crystal, symmetry, system, method, remark, highest Γ-point phonon frequency [1/cm], experiment
barium silver hafnium selenide (BaAg₂HfSe₄), "I222, orthorhombic", -, PET-OMAD-S (machine-learned potential), without LO-TO splitting, 229, -
Al4 C2 S1 Se1, "I4̄, tetragonal", -, PET-OMat-S+D3(BJ) (machine-learned potential), without LO-TO splitting, 763, -
intermetallic MnFe₂Co₄Ni₂, "P3m1, trigonal", -, PBEsol, doubtful; without LO-TO splitting, 291, -
cadmium mercury telluride (Cd₅Hg₂Te₇), "R3m, rhombohedral", -, PET-OMat-S (machine-learned potential), without LO-TO splitting, 145, -
CdHgZnS3, P3m1, -, MACE-MPA-0 (machine-learned potential), without LO-TO splitting, 301, -
intermetallic Nb₆GaBi, "Pm3̄, cubic", -, PET-MAD-S 1.6 (machine-learned potential), without LO-TO splitting, 221, -
V3Cr2Al, P4/mmm, -, HSE06, without LO-TO splitting, 373, -
strontium magnesium titanium nitride (SrMgTi₂N₄), "P4mm, tetragonal", -, MACE-MPA-0+D3(BJ) (machine-learned potential), without LO-TO splitting, 804, -
cesium silver hafnium selenide (Cs₂Ag₂HfSe₄), "C222, orthorhombic", -, PET-OMat-S (machine-learned potential), without LO-TO splitting, 231, -
intermetallic PdCu₂Ag, "P4/mmm, tetragonal", -, HSE06, without LO-TO splitting, 212, -
Cd4Pd2GaAl, P-6m2, -, PET-OMat-S (machine-learned potential), without LO-TO splitting, 261, -
LaAu4Ga3, P4/mmm, -, HSE06, without LO-TO splitting, 224, -
C1 N5 Si3 Ti3, "P3m1, trigonal", -, MACE-MPA-0 (machine-learned potential), without LO-TO splitting, 680, -
barium aluminum germanide (BaAlGe), "P6̄m2, hexagonal", -, rev-vdW-DF2, without LO-TO splitting, 327, -
GeSn6C, Amm2, -, PET-MAD-S 1.6 (machine-learned potential), without LO-TO splitting, 497, -
indium copper oxide (In₄CuO₇), "C2/m, monoclinic", -, PBEsol, without LO-TO splitting, 721, -
ordered Sn₀.₃Si₀.₇, "Cm, monoclinic", -, PET-OMat-S (machine-learned potential), without LO-TO splitting, 462, -
C₆HBr₂N₃O₆, "C2, monoclinic", under 3 GPa, r2SCAN+D3(BJ), without LO-TO splitting, 3255, -
intermetallic Co₆Cu₂FeNi, "Amm2, orthorhombic", -, EAM (force field), without LO-TO splitting, 306, -
cesium yttrium fluoride (CsY₂F₇), "Cmmm, orthorhombic", -, SevenNet-l3i5 (machine-learned potential), without LO-TO splitting, 474, -
indium thallium aluminum antimonide (In₃TlAl₂Sb₆), "Pmm2, orthorhombic", -, PET-MAD-S 1.6 (machine-learned potential), without LO-TO splitting, 304, -
intermetallic CrPtGa, "P3m1, trigonal", -, MACE-MPA-0 (machine-learned potential), without LO-TO splitting, 216, -
CaAl2Se2S2, P-4, -, PET-OMat-S (machine-learned potential), without LO-TO splitting, 464, -
lanthanum zirconium selenide (La₂Zr₂Se₇), "Fd3̄m, cubic", -, SevenNet-l3i5 (machine-learned potential), without LO-TO splitting, 229, -
copper lead arsenide (Cu₂PbAs₂), "I4̄2d, tetragonal", -, PET-OMAD-S (machine-learned potential), without LO-TO splitting, 251, -
VCoGe, I4mm, -, PBEsol, without LO-TO splitting, 300, -
indium silicide (In₂Si), "Fm3̄m, cubic", -, PBEsol, without LO-TO splitting, 179, -
Ta6IrRh, Pm-3, -, MACE-MPA-0 (machine-learned potential), without LO-TO splitting, 194, -
WFe2Pt, I-4m2, -, EAM (force field), without LO-TO splitting, 238, -
Al3 B1 Ga3 Sb7, "R3m, rhombohedral", -, PET-OMat-S+D3(BJ) (machine-learned potential), without LO-TO splitting, 528, -
Nb₂CSb MAX phase, -, -, PBEsol, without LO-TO splitting, 617, -
Cl (elemental chlorine), "Cmce, orthorhombic", under 6 GPa, LDA, without LO-TO splitting, 450, Cl (Cmce) at ambient pressure: highest zone-centre phonon = 539 cm⁻¹ (Raman spectroscopy)